InGa5N6 (P3m1, no. 156), neutral Va_N defect (site 1 of 6), pure-element reservoirs, 36-atom supercell by MACE-MPA-0 (machine-learned potential) -> formation enthalpy 3.42 eV
In3AlGa2Se6, freestanding sheet by PBE+rVV10L (remark: doubtful) -> electron affinity (EA) 4.11 eV
In2GaAlO6 (R3, no. 146), neutral Al_Ga defect, pure-element reservoirs, 40-atom supercell by PBEsol+D3(BJ) (remark: doubtful: it includes the strain energy of another functional's geometry) -> formation enthalpy -2.37 eV
AgP2BiSe6, freestanding sheet by DFT-PBE (remark: doubtful) -> VBM depth below vacuum 5.74 eV
Ga5Al3As8 (P3m1, no. 156), neutral Va_Ga defect (site 3 of 5), simulation box of 48 atoms by DFT-r2SCAN (remark: doubtful: the moment doesn't fit the electron count, so bands are partly filled on this k-mesh) -> net spin magnetic moment per cell 1.667 μ_B, largest atomic spin magnetic moment 0.148 μ_B
MgGeN2 (R3m) by DFT-PBEsol -> calculated minimum vertical band gap 0.201 eV; vs lab value: MgGeN2 (Pna21): band gap 4.28 eV (film, optical transmittance)
Co2Pd (I4/mmm, no. 139), (110) surface plane, d_slab = 3.7 Å by DFT-PBEsol -> WF 4.89 eV
Hf4N3 (R3m, no. 160), (11-20) surface plane, d_slab = 4.8 Å by DFT-PBE -> WF 3.49 eV
Y2ScAlO6 (P-6m2, no. 187), (11-20) surface plane, d_slab = 3.5 Å by LAK (remark: doubtful: it includes the strain energy of another functional's geometry) -> specific surface energy 1.15 J/m^2
ZrTiO4 (Pmma, no. 51), (100) surface plane, d_slab = 3.9 Å by DFT-r2SCAN -> specific surface energy 0.80 J/m^2
GeHfSn2Si2N8 (Pm, no. 6) by PET-OMat-S (machine-learned potential) -> VRH shear modulus G 49.70 GPa, Hill-averaged Young's modulus 134.9 GPa, highest Γ-point phonon frequency of the simulation cell 951.7 1/cm, energy relative to the composition-weighted average of GeSn3Si2N8 and GeHf3Si2N8 in their Pm forms -4.276 meV/atom, polycrystalline Poisson's ratio ν (Hill average) 0.357, longitudinal wave velocity of the polycrystalline aggregate 6.341 km/s
SiSe2 (C2/c, no. 15), Br_Se defect, 1-in-24 replacement by PBE+D3(BJ) -> substitution energy 0.94 eV
SrFe2As2 (I4/mmm, no. 139), (101) surface plane, d_slab = 7.4 Å by DFT-PBEsol (remark: doubtful) -> electronic density of states near the Fermi level (within about 0.2 eV) 0.855 states/eV per atom
MnP-type NiGe, (100) surface plane, d_slab = 8.1 Å by DFT (LDA) (remark: doubtful: it includes the strain energy of another functional's geometry) -> specific surface energy 2.22 J/m^2
CaSi, (001) film, about 10 Å thick, with Ba for the outermost Ca by DFT-PBEsol (remark: doubtful) -> electronic density of states near the Fermi level (within about 0.2 eV) 0.357 states/eV per atom
Janus PtSSe, freestanding sheet, N = 3 layers by DFT-PBE (remark: doubtful) -> electronic density of states near the Fermi level (within about 0.2 eV) 0.134 states/eV per atom
rock-salt SrTe, Hg_Sr defect, 1-in-16 replacement by DFT-PBEsol -> substitution energy 4.33 eV
GeSiO4 (P21/c, no. 14), (010) surface plane, d_slab = 8.7 Å by DFT-r2SCAN -> electron affinity (EA) 5.45 eV
gamma-GaSe (R3m), neutral Se-on-Ga antisite (site 2 of 2), under -1% of biaxial strain in the (0001) plane, 28-atom cell, Ga-rich by DFT (LDA) (remark: doubtful: it includes the strain energy of another functional's geometry) -> formation enthalpy 3.93 eV
PbGeCSi (P3m1, no. 156), (11-20) surface plane, d_slab = 3.8 Å by DFT-PBEsol -> electron affinity (EA) 3.95 eV
Co2Ni2Al3In (I4mm, no. 107) by DFT-PBEsol -> E_form -0.43 eV per atom
AlB2P3 (P3m1), (11-20) surface, 6.8 Å film by DFT-PBE -> electron affinity (EA) 4.68 eV
Hf3Ti2MoN6 (P-62m, no. 189) by PET-MAD-S 1.6 (machine-learned potential) -> volume 10.5 Å³ per atom
Hf2Nb3WN6 (P3m1) by DFT-PBE -> unit cell dimension a 3.011 angstrom, c 16.77 angstrom
Hf2TiZrO8 (Amm2, no. 38) by DFT-PBEsol (remark: doubtful: the cell and its end members may not have kept one structure) -> energy relative to the composition-weighted average of Hf3ZrO8 and Ti3ZrO8 in their Amm2 forms 25.70 meV/atom
Ge2SeTe (P21/m, no. 11), freestanding sheet, N = 2 layers by rev-vdW-DF2 -> VBM depth below vacuum 4.46 eV
Na6TlBi (R-3m) by DFT (LDA) -> electronic density of states near the Fermi level (within about 0.4 eV) 0.382 states/eV per atom
Sc3YIn2Al3N9 (P31m, no. 157) by PET-OMAD-S (machine-learned potential) -> bulk elastic modulus 200 GPa
delafossite AgInO2 (R-3m, no. 166), (11-20) surface plane, d_slab = 4.9 Å by optB88-vdW -> calculated bandgap 0.69 eV; vs lab value: bulk AgInO2 (3-layer polytype, R-3m): band gap 2.05 eV (powder, diffuse reflectance)
BaTaS3 (P63/mmc, no. 194) by DFT-r2SCAN -> unit cell dimension a 6.923 angstrom, c 5.700 angstrom; vs lab value: a = 6.826, c = 5.776 Å (2H-BaNiO3 type)
NaCl-type YAs, (001) surface plane, d_slab = 5.7 Å by DFT-PBEsol -> electronic density of states near the Fermi level (within about 0.2 eV) 0.047 states/eV per atom
MgPb2SSe2 (P-3m1, no. 164), neutral Pb_Mg defect, pure-element reservoirs, 24-atom supercell by DFT-r2SCAN -> formation enthalpy 1.73 eV